Computed values

## Au1 Na1 S2 in C2/m
r2SCAN meta-GGA results
calculated band gap: 0.75 eV

## Cu6 Ge1 Sc2 in C2/m, uniaxial [100] strain of +3%
GGA-PBEsol results
calculated band gap: 0.00 eV

## Ag1 Hf3 Mn2 in P4/mmm
HSE06 hybrid DFT results
calculated band gap: 0.00 eV

## Be2HgZnTeSe3 in Cm, -0.8% biaxial strain in the (001) plane
r2SCAN meta-GGA results
calculated band gap: 1.00 eV

## Al1 Bi1 Co2 Ta2 in I-42d
DD-PBE0 results
calculated band gap: 1.12 eV

## Au3 Cu1 Sc4 in P4/mmm
MS2 results
calculated band gap: 0.00 eV

## Ir1 Sb1 Te1 in P2_13, biaxially strained by -1% in the (111) plane
GGA-PBEsol results
calculated band gap: 0.49 eV

## Ge2 Ir1 La1 Mg1 in F222, I-4m2 ordered phase
r2SCAN meta-GGA results
calculated band gap: 0.00 eV

## Al1 Ni1 Pt1 Ti1 in F-43m
HSE06 hybrid DFT results
calculated band gap: 0.00 eV

## Be1 Cd2 S1 Se2 in Imm2
sX-LDA results
calculated band gap: 1.78 eV

## C6H9GaF3NO in P2_1/c
RS-DDH results
calculated band gap: 6.50 eV

## M-carbon (C) in C2/m
GW (G₀W₀@PBEsol) results
calculated band gap: 4.84 eV
experiment: C (diamond): band gap = 5.47 eV (near room temperature)

## tetragonal tungsten bronze K0.6Li0.4NbO3 in P4/mbm
HSE06 hybrid DFT results
calculated band gap: 3.11 eV
experiment: K0.6Li0.4NbO3 (P4bm): band gap = 3.2 eV (298 K)

## pyrochlore lead metastannate, under an applied pressure of 6 GPa
HISS results
calculated band gap: 0.00 eV
experiment: PbSnO3 (Fd-3m) at ambient pressure: band gap = 2.8 eV (powder, UV-vis diffuse reflectance)

## S4 Te2 Zr3 in C2/m
r2SCAN meta-GGA results
calculated band gap: 0.00 eV

## C18H14O2Se2 in P-1, under an applied pressure of 1 GPa
HSEsol results
calculated band gap: 1.00 eV

## In3 Pt2 in P-3m1, uniaxial [0001] strain of -3%
HSE06 hybrid DFT results
calculated band gap: 0.00 eV

## S6 Se2 Sn3 Ti1 in R-3m
r2SCAN meta-GGA results
calculated band gap: 0.58 eV

## Ce1 Sc1 Si1 in I4/mmm
GGA-PBEsol results
calculated band gap: 0.00 eV

## Fe3 Nb1 Ta2 in P4/mmm
HSE06 hybrid DFT results
calculated band gap: 0.00 eV

## Au1 S2 V1 in R-3m
revTPSS results
calculated band gap: 0.00 eV

## Cd2 Ni1 O3 in P-3m1, ↑↑↓↓ spin order
GGA-PBEsol results
calculated band gap: 0.00 eV

## Bi1 Mg2 O6 Sb1 in R-3
MS2 results
calculated band gap: 3.03 eV

## C4H3N3 in Pc, uniaxial [001] strain of +4.5%
HSE06+D3 results
calculated band gap: 5.44 eV